Simulation summary

Q: What does PBE0 give for Ca2CoO4 (Fddd)?
A: The calculated band-gap energy is 3.7 eV.

Q: What does r2SCAN+rVV10 give for the (0001) surface of BiHg3SeS3Br (P63mc) (another cut) (remark: may be polar)?
A: The surface formation energy is 0.4 J/m^2.

Task: estimate the DFT (r2SCAN) result for trigonal chromium iron germanide (CrFeGe) (P-3m1).
Answer: magnetic moment 0.3 Bohr magnetons per atom

Task: estimate the DFT (r2SCAN) result for rhombohedral strontium calcium oxide (Sr2Ca3O5) (R-3m).
Answer: density ρ 4.13 g/cc, signed distance to the hull of all other phases (positive above) 27 meV atom⁻¹ and atomisation energy per atom 5.50 eV atom⁻¹

Q: What does r2SCAN+U give for rhombohedral nickel indium ruthenium oxide (Ni2InRuO6) (R3)?
A: The heat of formation is -1.4 eV atom⁻¹.

Q: What does r2SCAN+rVV10 give for monoclinic gallium chromium telluride (Ga3CrTe6) (P2_1/m) (remark: the magnetic order is undecided)?
A: The magnetic moment is 0.3 Bohr magnetons per atom.

Q: What does DFT (r2SCAN) give for orthorhombic intermetallic Y2Cr3Sn5 (Pmma)?
A: The calculated band-gap energy is 0.0 eV.

Q: What does r2SCAN+D4 give for monoclinic bismuth selenide (C2/m)?
A: The cell volume per atom is 31 Å^3/atom.
When Bi2Se3 (R-3m) is measured, the volume is 28.38 Å³/atom (diffraction).

Q: What does DFT (r2SCAN) give for black dioptase (CuSiO3) (R-3)?
A: The heat of formation is -2.1 eV atom⁻¹.

Task: estimate the diffusion Monte Carlo on cohesion (with LDA's fixed nodes, against r2SCAN) result for triclinic B46C13 (P1).
Answer: change in cohesive energy on going from DFT to diffusion QMC -0.12 eV atom⁻¹

Task: estimate the DFT (r2SCAN) result for VCr3Ni3 (I4mm).
Answer: density ρ 7.59 g/cc, signed distance to the hull of all other phases (positive above) 122 meV atom⁻¹, atomisation energy per atom 4.16 eV atom⁻¹ and DOS at the Fermi level 0.80 per eV per atom

Q: What does DFT (r2SCAN) give for triclinic copper molybdenum oxide (CuMoO3) (P1)?
A: The density ρ is 5.09 g/cc, the signed distance to the hull of all other phases (positive above) is 46 meV atom⁻¹, the atomisation energy per atom is 5.23 eV atom⁻¹ and the DOS at the Fermi level is 0.12 per eV per atom.